Task: estimate the r²SCAN result for Pd substituting for Al in Pt3Al [Pm-3m] (6.25% Pd).
Answer: density of states within about 0.4 eV of the Fermi energy 0.644 states/eV per atom

Q: What does PET-OMat-S+D3(BJ) (machine-learned potential) give for a two-dimensional structure of Sb$_2$SSe$_2$ [R$\bar{3}$m] (1 layer)?
A: The formation enthalpy is -0.25 eV/atom.

Task: estimate the evGW0@r²SCAN result for Mo$_3$WSeS$_7$ [Cm].
Answer: calculated electronic band gap 1.41 eV

Task: estimate the LAK result for orthorhombic LaInO$_3$ (remark: doubtful: it includes the strain energy of another functional's geometry).
Answer: formation enthalpy -2.93 eV/atom

Task: estimate the HSE result for In incorporated on the Ga sublattice in tetragonal AgGaS$_2$ (25% In).
Answer: calculated widest DOS gap near the Fermi level E$_F$ 2.015 eV and calculated occupied-unoccupied gap 2.015 eV
In the lab, undoped AgGaS2 (I-42d) shows a band gap of 2.7 eV (300 K, thermal gap).

Q: What does r²SCAN+D3(BJ)-ATM+SOC give for a neutral Zn-on-Cu antisite (site 3 of 4) in Cu9ZnGa2 [P4/mmm] (48-atom cell)?
A: The density of states within about 0.4 eV of the Fermi energy is 0.269 states/eV per atom.

Q: What does GGA-PBEsol give for Na$_2$SnI$_3$Cl [Amm2]?
A: The longitudinal acoustic velocity (polycrystalline average) is 2.378 km/s, the transverse wave speed c$_T$ in a polycrystalline solid is 1.335 km/s and the θ$_D$ from the mean sound velocity is 135.3 K.

Task: estimate the GGA-PBEsol result for a neutral vacancy on the Ge sublattice (next to 1 C) in Ge$_2$Si$_2$C [Cm] (50-atom cell).
Answer: density of states within about 0.4 eV of the Fermi energy 0.158 states/eV per atom

Q: What does HSE give for Ta2Pt9Ag [P4/mmm]?
A: The density of states within about 0.4 eV of the Fermi energy is 0.317 states/eV per atom.

Task: estimate the GGA-PBEsol result for the (11-20) surface of V2SiN2S2 [P-6m2] (7.5 Å film).
Answer: E$_{surf}$ 1.76 J/m²

Task: estimate the r²SCAN+SOC result for Zr$_2$Nb$_2$BiSb [Cmcm].
Answer: density of states within about 0.4 eV of the Fermi energy 0.513 states/eV per atom and energy of mixing ΔE$_{mix}$ (reference states: ZrNbSb and ZrNbBi, both in space group I4/mmm) 5.89 meV atom⁻¹

Task: estimate the rev-vdW-DF2 result for Sn$_2$ReWS$_6$Se$_2$ [Cm].
Answer: formation enthalpy -0.33 eV/atom

Q: What does r²SCAN+rVV10 give for S incorporated on the O sublattice (4-fold site) in T′-type La$_3$Ni$_2$O$_6$ (1 in 18)?
A: The density of states within about 0.4 eV of the Fermi energy is 0.152 states/eV per atom, the electron spin polarization in an energy window around E$_F$ is -41.46 %, the net spin magnetisation per cell is 6.369 Bohr magnetons and the maximum local spin moment is 1.253 Bohr magnetons.

Q: What does r²SCAN+rVV10 give for a neutral vacancy on the S sublattice (site 3 of 3) in ordered MoS$_{1.5}$Se$_{0.5}$ [P$\bar{6}$m2] (36-atom cell)?
A: The calculated widest DOS gap near the Fermi level E$_F$ is 0.228 eV and the calculated occupied-unoccupied gap is 0.228 eV.
When MoS1.5Se0.5 (alloy, P63/mmc) is measured, the optical gap is 1.79 eV (1 layer, photoluminescence).

Task: estimate the HSE result for CaHfO$_3$ (11$\bar{2}$0) [R$\bar{3}$] (5.5 Å film).
Answer: average nearest-neighbor distance 2.039 angstrom, extent of the slab's atomic coordinates along the surface normal 4.629 angstrom and smallest interatomic separation 1.961 angstrom

Q: What does GGA-PBEsol give for a (111) film of PdIn2 (about 7 Å thick, with Cd for the outermost In) (remark: doubtful)?
A: The work function φ is 3.92 eV.

Task: estimate the HSE result for Na$_2$SrSnI$_6$ [R3].
Answer: calculated widest DOS gap near the Fermi level E$_F$ 3.727 eV and calculated occupied-unoccupied gap 3.727 eV

Task: estimate the GGA-PBEsol result for RaGaAs [P3m1].
Answer: average volume per atom 29.3 Å3/atom

Task: estimate the PET-MAD-S 1.6 (machine-learned potential) result for neutral antisite Au on the Sn sublattice in Pd$_9$AuSn$_2$ [P4/mmm] (24-atom cell, from the pure elements).
Answer: formation enthalpy 1.80 eV

Task: estimate the GGA-PBEsol result for ordered GaP$_{0.2}$As$_{0.8}$ [Imm2] (remark: doubtful).
Answer: ε$_s$ 15.8

Task: estimate the DD-r²SCANH result for PbBPO5 [P3121].
Answer: calculated widest DOS gap near the Fermi level E$_F$ 7.517 eV and calculated occupied-unoccupied gap 7.517 eV

Q: What does HSE give for U4Ir4GaSn [P4/m]?
A: The density of states within about 0.4 eV of the Fermi energy is 0.560 states/eV per atom, the electron spin polarization in an energy window around E$_F$ is 23.12 % and the maximum local spin moment is 1.840 Bohr magnetons.

Task: estimate the PET-OMat-S (machine-learned potential) result for SrFeRuO$_6$ [P312].
Answer: VRH shear modulus G 34.54 GPa, VRH Young's modulus 91.52 GPa, max. Γ phonon freq. (computed cell) 662.3 cm⁻¹, energy of mixing ΔE$_{mix}$ (reference states: SrRu$_2$O$_6$ and SrFe$_2$O$_6$, both in space group P$\bar{3}$1m) -61.00 meV atom⁻¹, Poisson's ratio (Hill) 0.325 and longitudinal acoustic velocity (polycrystalline average) 5.451 km/s

Task: estimate the r²SCAN+SOC result for Sc3AgRh2Ge3 [Amm2].
Answer: density of states within about 0.4 eV of the Fermi energy 0.483 states/eV per atom

Task: estimate the HSE result for Cu$_4$Al (001) [P2$_1$/m] (12.7 Å film).
Answer: work function φ 4.31 eV

Task: estimate the HSE result for Co$_4$Cu (110) [I4/m] (11.7 Å film) (remark: doubtful: it includes the strain energy of another functional's geometry).
Answer: E$_{surf}$ 1.82 J/m²

Task: estimate the LDA result for Zr$_5$C$_2$N$_3$ [I4/mmm].
Answer: density of states within about 0.4 eV of the Fermi energy 0.273 states/eV per atom

Q: What does GGA-PBEsol give for AuAsTe [C2/m]?
A: The density of states within about 0.2 eV of the Fermi energy is 0.306 states/eV per atom.

Task: estimate the vdW-DF result for Zn incorporated on the Al sublattice (site 1 of 4) in NiCu$_3$Al$_2$ [P3m1] (8.33% Zn) (remark: doubtful: the cells may be in different spin or electronic states, so their differences needn't come from the stated change).
Answer: density of states within about 0.4 eV of the Fermi energy 0.502 states/eV per atom and net spin magnetisation per cell 0.510 Bohr magnetons

Q: What does r²SCAN+rVV10 give for Pb incorporated on the In sublattice in Nb$_4$InGaB$_2$ [P$\bar{6}$m2] (1 in 4)?
A: The substitution energy E$_{sub}$ is 0.31 eV.

Task: estimate the GGA-PBEsol result for Mn$_2$CrGeN (100) [I4/mcm] (7.8 Å film) (remark: doubtful).
Answer: E$_{surf}$ 2.08 J/m²

Task: estimate the r²SCAN result for a (11$\bar{2}$0)-oriented film of LiCeCu$_2$P$_2$ (about 8 Å thick, with La for the outermost Ce).
Answer: maximum local spin moment 0.904 Bohr magnetons